| compound | space group | case | experiment | theory | remark | result |
|---|---|---|---|---|---|---|
| CaNi4Sb2 | #136 | (100) surface plane, slab thickness = 7.5 Å | - | HSE06 | - | E_vac − E_F 4.3 eV |
| Pt5TiV4 | #123 | - | - | PBEsol | - | E_f -0.6 eV per atom |
| ZrTiZn4 | F-43m | Ni substituting for Zn, 1 in 16 | - | r2SCAN | doubtful | total magnetization of the cell 9.975 μ_B |
| MoS6V2 | #12 | - | - | vdW-DF2 | - | DOS within ~0.2 eV of E_F 0.414 states/eV per atom |
| Ag2Cl6Hf | - | neutral vacant Cl site in a sheet, simulation box of 36 atoms | - | HSE12 | - | conduction band minimum below the vacuum level 4.2 eV |
| Ga2PdRu | #225 | neutral Ga on the Pd site, 32-site supercell, all Δμ = 0 relative to the elemental phases | - | LDA | doubtful: it includes the strain energy of another functional's geometry | energy of formation 2.5 eV |
| HfNi6Si4 | #187 | neutral vacant Ni site (12-fold site), 33-site supercell, all Δμ = 0 relative to the elemental phases | - | MACE-MPA-0 (machine-learned potential) | - | energy of formation 1.5 eV |
| titanium arsenide | #198 | (001) surface plane, slab thickness = 5.0 Å | - | r2SCAN | - | DOS within ~0.4 eV of E_F 0.613 states/eV per atom |
| HgMgS2Se2Zn2 | #8 | - | - | HSE06 | - | computed bandgap energy 1.9 eV |
| L10 IrNb | - | Ti substituting for Nb, 1 out of 16 | - | HSE06 | - | DOS within ~0.4 eV of E_F 0.661 states/eV per atom |
| Cs2K2O4Os | #12 | - | - | M08-SO | doubtful | computed largest eigenvalue gap in the neighborhood of the Fermi level 4.286 eV |
| MgV2HfO6 | R3 | Ta substituting for Hf, 1 in 4 | - | r2SCAN | doubtful | energy of substitution 1.9 eV |
| tetragonal iron disilicide | - | (001) surface plane, slab thickness = 20.4 Å | FeSi2 (Cmce): work function 4.7 eV (film, ultraviolet photoelectron spectroscopy) | r2SCAN | - | E_vac − E_F 5.6 eV |
| BS2Se3Y6 | #12 | (010) surface plane, slab thickness = 11.7 Å | - | r2SCAN | - | E_vac − E_F 2.5 eV |
| La2PdSn4 | #6 | - | - | vdW-DF2 | - | computed bandgap energy 0.0 eV |
| MoReSe4 | #59 | 2D sheet, 2 layers thick | - | rVV10 | - | E_vac − E_F 4.4 eV |